Simulation summary

Task: estimate the r2SCAN meta-GGA result for In4SbPBi2 (space group I-4) (+2% biaxial strain in the (001) plane).
Answer: cell parameter a 6.628 Å, unit cell dimension c 12.62 Å, ρ 6.172 g/cm³, average nearest-neighbor distance 2.720 Å, shortest Sb–neighbor distance in the first coordination shell 2.846 Å and maximum first-shell bond length around antimony 2.846 Å

Task: estimate the DFT-LDA result for PtNbSi (space group Pnma, no. 62).
Answer: atomic volume 14.7 Å3/atom
Experimentally, it has a volume of 15.00 Å³/atom (diffraction).

Q: What does DFT (PBEsol) give for CuBeAs (space group R-3m, no. 166)?
A: The elastic stiffness constant C13 is 78.71 GPa, the elastic stiffness constant C33 is 138.1 GPa, the elastic stiffness constant C44 is 45.37 GPa, the Poisson's ratio from the Hill-averaged bulk and shear moduli is 0.350, the longitudinal sound velocity v_l (polycrystalline) is 5.109 km s⁻¹ and the S-wave velocity of the polycrystalline material is 2.454 km s⁻¹.

Task: estimate the DFT (PBEsol) result for NbZr3Si4 (space group Pm, no. 6).
Answer: Debye temperature (elastic) 534.6 K

Q: What does DFT (PBEsol) give for CsCl-type CuSc?
A: The ω_max(Γ) of the simulation cell is 230.9 1/cm, the Poisson's ratio from the Hill-averaged bulk and shear moduli is 0.308, the longitudinal sound velocity v_l (polycrystalline) is 5.352 km s⁻¹, the S-wave velocity of the polycrystalline material is 2.817 km s⁻¹ and the Debye temperature (elastic) is 367.7 K.

Q: What does LMBJ give for InGaPAs (space group Pmm2)?
A: The theoretical VBM–CBM gap is 1.22 eV.

Q: What does PET-MAD-S 1.6 (machine-learned potential) give for Al4NPAs2 (space group Amm2, no. 38)?
A: The Debye temperature (elastic) is 478.8 K.

Task: estimate the SG4 result for V4Mo (space group P-1, no. 2).
Answer: near-Fermi-level density of states (DOS, window half-width ≈ 0.4 eV) 1.330 states/eV per atom

Q: What does optB86b-vdW give for GaIn5As3PSb2 (space group P1, no. 1)?
A: The theoretical VBM–CBM gap is 0.00 eV.

Task: estimate the HSE06 hybrid DFT result for SnCdPbS3 (space group P3m1, no. 156).
Answer: theoretical smallest direct gap 0.842 eV

Task: estimate the DFT-LDA result for BF2 (space group P21/c, no. 14).
Answer: atomic volume 11.8 Å3/atom
Measurements on it find a volume of 14.07 Å³/atom (diffraction).

Q: What does PBEsol+SOC give for Mn2WSi (space group Fm-3m, no. 225)?
A: The theoretical VBM–CBM gap is 0.00 eV.

Q: What does r2SCAN meta-GGA give for ordered Ca5Mg0.5Cd0.5 (space group I4/mmm, no. 139)?
A: The formation energy is -0.07 eV atom⁻¹.

Q: What does N12 give for Al2MgB2O7 (space group R32, no. 155)?
A: The average electron effective mass is 0.56 m_e.

Q: What does DFT-LDA give for AgPtTi (space group I4mm, no. 107)?
A: The atomic volume is 15.4 Å3/atom.

Task: estimate the HSE06 hybrid DFT result for V2Ba2Se2OF2 (space group I4/mmm, no. 139) (-0.75% uniaxial strain along [100]) (remark: not the ground state).
Answer: atomic volume 19.4 Å3/atom

Q: What does DFT (PBEsol) give for IrCoYGe2 (space group I-4m2, no. 119)?
A: The near-Fermi-level density of states (DOS, window half-width ≈ 0.2 eV) is 0.459 states/eV per atom, the isotropic shear modulus μ (Hill approximation) is 79.08 GPa, the polycrystalline Young's modulus (Hill) is 202.6 GPa, the elastic stiffness constant C11 is 239.2 GPa, the elastic stiffness constant C12 is 112.9 GPa and the elastic stiffness constant C13 is 106.8 GPa.

Q: What does r2SCAN meta-GGA give for ordered Ba0.5Sr0.5As (space group P-6m2, no. 187)?
A: The average electron effective mass is 0.21 m_e.

Task: estimate the r2SCAN meta-GGA result for BeMgGe2P4 (space group I-4, no. 82).
Answer: direction-averaged hole mass m_h (harmonic mean) 0.319 m_e

Task: estimate the OFR2 result for Cd2Cs2OSe2 (space group C2/m, no. 12).
Answer: direction-averaged hole mass m_h (harmonic mean) 0.701 m_e

Task: estimate the mBEEF result for HfSnK2Te3Se (space group Pm, no. 6) (remark: doubtful).
Answer: average electron effective mass 0.57 m_e

Task: estimate the r2SCAN meta-GGA result for Ta2PtAl3 (space group R-3m).
Answer: lowest zone-centre optic mode frequency (negative when imaginary) 93.59 1/cm

Q: What does r2SCAN meta-GGA give for SnZnS3 (space group R-3, no. 148) (remark: without LO-TO splitting)?
A: The highest optical phonon frequency at Γ is 359 1/cm.

Task: estimate the HSE12 result for epsilon-TiO (+4.5% biaxial strain in the (0001) plane).
Answer: near-Fermi-level density of states (DOS, window half-width ≈ 0.2 eV) 0.075 states/eV per atom, strain energy per atom 58.79 meV/atom and direction-averaged in-plane stress σ_ip (positive for tension) 19.60 GPa